Task: estimate the PET-MAD-S 1.6 (machine-learned potential) result for rhombohedral GeSc2Te4 (R-3m).
Answer: volume 32.5 Å³/atom

Q: What does GFN1-xTB (tight binding) give for SnGe3 (P63mc) (+3% uniaxial strain along [0001])?
A: The volume is 26.5 Å³/atom.

Q: What does DFT (PBEsol) give for CoSi (Pnma)?
A: The volume is 11.4 Å³/atom.

Task: estimate the PET-OMAD-S (machine-learned potential) result for zinc-blende aluminum phosphide.
Answer: volume 20.5 Å³/atom

Q: What does PET-OMat-S (machine-learned potential) give for MoSi2C3 (P63mc)?
A: The volume is 11.2 Å³/atom.

Task: estimate the DFT (PBE) result for monoclinic NaLiNi2O4 (C2/m).
Answer: volume 9.5 Å³/atom

Task: estimate the DFT-LDA result for Al2B2N3Sb (Amm2) (at 4 GPa).
Answer: volume 13.0 Å³/atom

Task: estimate the PBE+D3(BJ) result for cubic sodium bismuthide.
Answer: volume 27.2 Å³/atom

Task: estimate the SevenNet-0 (machine-learned potential) result for GeZn3O4 (P3m1).
Answer: volume 13.3 Å³/atom

Task: estimate the PET-OMat-S (machine-learned potential) result for tetragonal PdPb2 (I4/mcm) (+0.5% (001) biaxial strain).
Answer: volume 24.6 Å³/atom
As measured, unstrained PdPb2 (I4/mcm) has a volume of 22.95 Å³/atom (diffraction).

Task: estimate the r2SCAN+D3(BJ) result for HfPtS4 (P2/m) (+1.5% biaxial strain in the (100) plane).
Answer: volume 20.9 Å³/atom

Q: What does MACE-MPA-0 (machine-learned potential) give for orthorhombic Mn2CoO3 (Immm) (-1.6% (001) biaxial strain)?
A: The volume is 11.0 Å³/atom.

Q: What does DFT (PBE) give for monoclinic TiIr3O8 (C2/m)?
A: The volume is 10.9 Å³/atom.

Q: What does PET-OMat-S (machine-learned potential) give for tetragonal CoIr3Ge2Si2 (P4mm)?
A: The volume is 14.2 Å³/atom.

Q: What does PET-MAD-S 1.6 (machine-learned potential) give for GeBi2Te4 (I-4m2)?
A: The volume is 33.7 Å³/atom.
Experiment gives GeBi2Te4 (R-3m) a volume of 29.61 Å³/atom (diffraction).

Q: What does DFT (PBEsol) give for tetragonal zirconium diselenide (P42/nmc)?
A: The volume is 23.2 Å³/atom.

Q: What does DFT (PBEsol) give for tetragonal KLaTi2O6 (I-42m) (+1.5% (001) biaxial strain)?
A: The volume is 11.9 Å³/atom.

Task: estimate the PET-MAD-S 1.6 (machine-learned potential) result for tetragonal ZrTiSe4 (P-4m2).
Answer: volume 23.2 Å³/atom
In experiments on ZrTiSe4 (P2/m), the volume is 23.13 Å³/atom (diffraction).

Task: estimate the SevenNet-l3i5 (machine-learned potential) result for CaPbSn2O6 (Amm2) (at 4 GPa).
Answer: volume 13.3 Å³/atom

Task: estimate the PBE+D3(BJ) result for trigonal In3GaTeSe3 (P3m1) (under uniaxial strain of -2.4% in the [1-100] direction).
Answer: volume 29.1 Å³/atom

Task: estimate the non-SCC DFTB (tight binding) result for hexagonal silicon carbide (P-6m2).
Answer: volume 11.6 Å³/atom
Measurements on SiC (R3m) find a volume of 10.35 Å³/atom (diffraction).

Q: What does DFT (PBE) give for orthorhombic YSc4N5 (Immm) (-2% (100) biaxial strain)?
A: The volume is 11.8 Å³/atom.

Q: What does DFT-LDA give for trigonal In2SSe2 (P-3m1) (+2% (0001) biaxial strain)?
A: The volume is 24.3 Å³/atom.

Q: What does EAM (force field) give for monoclinic Fe3PtNi2 (C2/m) (+2% (001) biaxial strain)?
A: The volume is 11.5 Å³/atom.

Task: estimate the DFT (PBE) result for K2NiF4-type Ba2RuO4 (under uniaxial strain of +2% in the [100] direction).
Answer: volume 15.9 Å³/atom

Q: What does DFT (PBE) give for monoclinic HfTi2C3 (C2/m) (under uniaxial strain of -2% in the [100] direction)?
A: The volume is 10.9 Å³/atom.

Q: What does DFT (r2SCAN) give for Ge2SSe (P4/mmm)?
A: The volume is 21.0 Å³/atom.

Task: estimate the DFT (PBEsol) result for Hf2ZrTiO8 (P-42m) (+2.4% biaxial strain in the (001) plane).
Answer: volume 10.9 Å³/atom

Task: estimate the EAM (force field) result for γ′-TaCo3.
Answer: volume 12.3 Å³/atom
Experiment gives it a volume of 12.36 Å³/atom (diffraction).

Task: estimate the DFT (PBE) result for HfZr2Ta3N6 (Pmm2) (+1% biaxial strain in the (010) plane).
Answer: volume 11.5 Å³/atom

Task: estimate the rev-vdW-DF2 result for α-SnS (Pnma).
Answer: volume 24.6 Å³/atom
Measurements on SnS (Pnma) find a volume of 24.19 Å³/atom (diffraction).

Q: What does PET-OMat-S (machine-learned potential) give for PbGe (F-43m) (+2.25% biaxial strain in the (110) plane)?
A: The volume is 34.5 Å³/atom.